Computed values

PBEsol run on Pt4TiGa3Ge4 (P-43m, #215) (remark: without LO-TO splitting) finished: highest zone-center phonon frequency = 271 cm-1
r²SCAN run on MgCdZnO3 (P-3m1, #164), uniaxial [0001] strain of -2% (remark: without LO-TO splitting) finished: highest zone-center phonon frequency = 616 cm-1
HSE06 run on Te (P3121), +4.5% shear strain between [0001] and [1-100] (remark: without LO-TO splitting) finished: highest zone-center phonon frequency = 159 cm-1; vs experimental value: unstrained Te (hexagonal (trigonal) tellurium, P3121): highest zone-centre phonon 141.1 cm⁻¹ (Raman)
MACE-MPA-0 (machine-learned potential) run on ScY2Ga2N5 (R3m, #160), in the ScIn2Ga2N5 lattice (remark: without LO-TO splitting) finished: highest zone-center phonon frequency = 676 cm-1
PBEsol run on ZrTaSi (Fmmm, #69) (remark: without LO-TO splitting) finished: highest zone-center phonon frequency = 396 cm-1
HSE06 run on TlHgInCl6 (P312, #149) (remark: without LO-TO splitting) finished: highest zone-center phonon frequency = 265 cm-1
HSEsol run on V2WMo (Fm-3m, #225), at a pressure of 1.5 GPa (remark: without LO-TO splitting) finished: highest zone-center phonon frequency = 311 cm-1
PET-OMAD-S (machine-learned potential) run on Ga2O3 (gallium oxide) (R-3, #148) (remark: without LO-TO splitting) finished: highest zone-center phonon frequency = 651 cm-1; vs experimental value: Ga2O3 (monoclinic beta, C2/m): highest zone-centre phonon 766.7 cm⁻¹ (single crystal, 300 K, Raman scattering)
LDA run on TaB2 (tantalum diboride) (Pmmn, #59) (remark: without LO-TO splitting) finished: highest zone-center phonon frequency = 729 cm-1
rVV10 run on GaClBr2 (P1, #1) (remark: without LO-TO splitting) finished: highest zone-center phonon frequency = 257 cm-1
r²SCAN run on Rb3KI4 (Cmmm, #65) (remark: without LO-TO splitting) finished: highest zone-center phonon frequency = 103 cm-1
r²SCAN+D3(BJ) run on NbW3Se7Te (P3m1, #156) (remark: without LO-TO splitting) finished: highest zone-center phonon frequency = 320 cm-1
r²SCAN run on MnP-type vanadium monosulfide, ε_biax = -1% in the (001) plane (remark: without LO-TO splitting) finished: highest zone-center phonon frequency = 412 cm-1
PET-OMat-S (machine-learned potential) run on TbNbSi (P4/nmm, #129) (remark: without LO-TO splitting) finished: highest zone-center phonon frequency = 301 cm-1
HSE06 run on MgHfAuZn (F-43m) (remark: without LO-TO splitting) finished: highest zone-center phonon frequency = 246 cm-1
LDA run on Pb2TeSe4S2 (C2, #5) (remark: without LO-TO splitting) finished: highest zone-center phonon frequency = 226 cm-1
HSE06 run on LiIrS2 (P-3m1, #164) (remark: without LO-TO splitting) finished: highest zone-center phonon frequency = 347 cm-1
r²SCAN run on TaNi (P4/nmm) (remark: without LO-TO splitting) finished: highest zone-center phonon frequency = 226 cm-1
r²SCAN run on Ba2Sn3O8 (C2/m, #12) (remark: without LO-TO splitting) finished: highest zone-center phonon frequency = 619 cm-1
r²SCAN run on BaSr2Zn3O6 (C2, #5), at a pressure of 1.5 GPa (remark: without LO-TO splitting) finished: highest zone-center phonon frequency = 656 cm-1
HSE06 run on Ag2Ga2S3Te (C2), +1.5% biaxial strain in the (010) plane (remark: without LO-TO splitting) finished: highest zone-center phonon frequency = 339 cm-1
r²SCAN run on CaGaAlS4 (P4/nbm, #125), in the SrGaAlS4 lattice (remark: without LO-TO splitting) finished: highest zone-center phonon frequency = 490 cm-1
MACE-MPA-0 (machine-learned potential) run on FeCo4Zn3 (P4/mmm, #123) (remark: without LO-TO splitting) finished: highest zone-center phonon frequency = 233 cm-1
LDA run on Si4GeSn3 (Amm2, #38) (remark: without LO-TO splitting) finished: highest zone-center phonon frequency = 443 cm-1